Calculated properties

Calculations on MnV₂O₄ in Fd3̄m, no. 227 with BLYP yield a heat of formation of -2.2 eV per atom. Calculations on tetragonal Na3SbS4 in P-421c with LAK yield a calculated Eg of 2.6 eV. Calculations on SrAuSi₃ in I4mm, no. 107 with rev-vdW-DF2 yield a lattice constant a of 4.447 Å and a lattice parameter c of 9.851 Å. In the lab, it shows a = 4.409, c = 9.947 Å. With vdW-DF2, we obtain for RhSn₂ in I4/mcm, no. 140 a mean atomic volume of 23 Å³ per atom. As measured, it has a volume of 19.25 Å³/atom (diffraction).